First-principles data

crystal, symmetry, system, method, remark, result, experiment
HfNb2WO8, #47, -, GGA-PBEsol, -, density of electronic states g(E) within roughly 0.4 eV on either side of the Fermi level 0.478 states/eV per atom, -
HfTi2MoN2, #5, -, optB88-vdW, -, density of electronic states g(E) within roughly 0.4 eV on either side of the Fermi level 0.612 states/eV per atom, -
C15 ZrV2, #227, "substitutional titanium on the zirconium site, 12.5% Ti", GGA-PBE, doubtful, density of electronic states g(E) within roughly 0.4 eV on either side of the Fermi level 1.802 states/eV per atom, -
HfTaSe4, -, 2D slab, GGA-PBEsol, -, density of electronic states g(E) within roughly 0.4 eV on either side of the Fermi level 0.372 states/eV per atom, -
W5Ge2Si8, I4mm, -, PW91, -, density of electronic states g(E) within roughly 0.4 eV on either side of the Fermi level 0.152 states/eV per atom, -
Si4GeC2Sn, #156, -, GFN1-xTB (tight binding), -, density of electronic states g(E) within roughly 0.4 eV on either side of the Fermi level 0.206 states/eV per atom; Hill-averaged shear modulus GH 39.17 GPa; Hill Young's modulus EH 103.7 GPa; stiffness matrix element C11 145.5 GPa; stiffness matrix element C12 66.37 GPa; stiffness matrix element C13 68.11 GPa, -
Ti3WAl8, #38, -, GGA-PBE, -, density of electronic states g(E) within roughly 0.4 eV on either side of the Fermi level 0.518 states/eV per atom, -
W2Ni3Si, #194, "neutral tungsten vacancy, 36-atom cell", r²SCAN, -, density of electronic states g(E) within roughly 0.4 eV on either side of the Fermi level 0.846 states/eV per atom, -
CsCl-type LiHg, #221, -, WC, -, density of electronic states g(E) within roughly 0.4 eV on either side of the Fermi level 0.317 states/eV per atom, -
Hf3TiN4, #221, "substitutional niobium on the titanium site, 1 in 4", SCAN, -, density of electronic states g(E) within roughly 0.4 eV on either side of the Fermi level 0.352 states/eV per atom, -
Pt3Zn3Ge2, #6, "substitutional aluminum on the zinc site (next to 5 Pt and 1 Zn), 1 in 12", r²SCAN, -, density of electronic states g(E) within roughly 0.4 eV on either side of the Fermi level 0.308 states/eV per atom, -
TaMoC2, #187, -, GGA-PBEsol, -, density of electronic states g(E) within roughly 0.4 eV on either side of the Fermi level 0.492 states/eV per atom, -
ThSc3As4, #221, -, MS2, -, density of electronic states g(E) within roughly 0.4 eV on either side of the Fermi level 0.278 states/eV per atom, -
Cd3SeTe2, #5, "neutral selenium vacancy, 24-atom cell", GGA-PBEsol, "doubtful: the average over energy may be far from the value at the Fermi level itself, and can even change the other way", density of electronic states g(E) within roughly 0.4 eV on either side of the Fermi level 0.017 states/eV per atom, -
Ni, #225, -, GGA-PBEsol, -, density of electronic states g(E) within roughly 0.4 eV on either side of the Fermi level 1.522 states/eV per atom; spin polarisation in the vicinity of the Fermi level -66.33 %; largest local spin magnetic moment μ_spin 0.636 μB; ⟨ρλ⟩ (orientational average) 3.909 10⁻¹⁶ Ω m², "ordered moment = 0.62 μB (for Ni, neutron scattering); Ni (Fm-3m): product of resistivity and mean free path = 18.3 10⁻¹⁶ Ω m² (film, 295 K, by Fuchs' model, Fuchs-Sondheimer fit of resistivity against thickness)"
cubic LuH2, -, "substitutional nitrogen on the hydrogen site, 1 in 16", GGA-PBEsol, doubtful, density of electronic states g(E) within roughly 0.4 eV on either side of the Fermi level 0.180 states/eV per atom, -
IrO2, P42/mnm, "neutral O interstitial, 24-atom cell", GGA-PBE, -, density of electronic states g(E) within roughly 0.4 eV on either side of the Fermi level 0.449 states/eV per atom, -
Al2Co, #164, -, AM05, -, density of electronic states g(E) within roughly 0.4 eV on either side of the Fermi level 0.672 states/eV per atom; spin polarisation in the vicinity of the Fermi level -7.86 %; largest local spin magnetic moment μ_spin 0.286 μB, -
ZrTiSe4, -, "substitutional aluminum on the titanium site in a sheet, under +0.5% of biaxial strain in its plane, 16.7% Al", GGA-PBEsol, -, density of electronic states g(E) within roughly 0.4 eV on either side of the Fermi level 0.178 states/eV per atom, -
NbW2MoS8, #25, "neutral sulfur vacancy (site 4 of 4), 24-atom cell", PBE+D3(BJ), doubtful, density of electronic states g(E) within roughly 0.4 eV on either side of the Fermi level 0.282 states/eV per atom, -
HfN, #71, -, SCAN, -, density of electronic states g(E) within roughly 0.4 eV on either side of the Fermi level 0.286 states/eV per atom, -
LaB6, #221, -, AM05, -, density of electronic states g(E) within roughly 0.4 eV on either side of the Fermi level 0.133 states/eV per atom, -
Sr2GaAl2Ge, #25, "substitutional lead on the gallium site, 1 in 4", RPBE, -, density of electronic states g(E) within roughly 0.4 eV on either side of the Fermi level 0.370 states/eV per atom, -
Pt3CuAl4, #146, -, r²SCAN+rVV10+SOC, -, density of electronic states g(E) within roughly 0.4 eV on either side of the Fermi level 0.211 states/eV per atom, -